First-principles data

Compound & Space group & Case & Theory & Remark & Result & measured \\
\hline
B₄N₃P & Amm2 & P_B⁰ defect (next to 2 N), 64-atom cell & DFT-HSE06 & - & calculated width of the largest electronic gap close to E_F 1.193 eV; calculated gap between the highest occupied and lowest unoccupied levels 1.193 eV & - \\
Sn₅S₆Se₄ & C2/m & - & r2SCAN+D3(BJ) & - & cell volume per atom 24.4 A^3/atom & - \\
ZrRuAl & P6̄2m & (101̄0) surface, 14.7 Å film & DFT-r2SCAN & - & WF 3.89 eV & - \\
Fe₂Hf₃Si₄ & C2/m & - & HSEsol & - & D(E) averaged from about 0.2 eV below to about 0.2 eV above E_F 0.250 states/eV per atom & - \\
Au5Zn2 & C2/c & (001) surface, 3.7 Å film & DFT-HSE06 & doubtful: it includes the strain energy of another functional's geometry & E_surf 0.92 J/m^2 & - \\
PdNiTe & Pnma & (010) surface, 7.5 Å film & DFT-r2SCAN & - & WF 4.78 eV & - \\
Mg2AgGaS4 & I-42m & - & DFT-r2SCAN & - & calculated E_g 2.62 eV & - \\
YScAl₂N₄ & P2/m & Sc_Al⁰ defect (site 2 of 2), 32-atom cell, from the pure elements & DFT-PBEsol & - & defect formation enthalpy ΔH_f -0.98 eV & - \\
RhCo₃ & P4/mmm & (110) surface, 3.6 Å film & DFT-PBEsol & - & E_surf 2.71 J/m^2 & - \\
Fe₅NiAl₆ & Cmmm & (010) surface, 12.1 Å film & PBEsol+DMFT & - & largest paramagnetic-state d-shell local moment at long times 1.659 μ_B; largest equal-time local magnetic moment of any d shell 2.169 μ_B; mass enhancement m*/m 2.648 & - \\
BN & P-6m2 & neutral B vacancy (site 2 of 2), 48-atom cell & r2SCAN+rVV10 & - & calculated width of the largest electronic gap close to E_F 2.767 eV; calculated gap between the highest occupied and lowest unoccupied levels 0.000 eV & undoped BN (P-6m2): optical gap = 6.04 eV (deep-UV cryogenic micro-photoluminescence of the exciton) \\
WMo9Ge4Si2 & P1 & - & DFT-r2SCAN & - & lattice parameter a 4.941 Å; unit-cell parameter b 7.344 Å; lattice parameter c 7.348 Å & - \\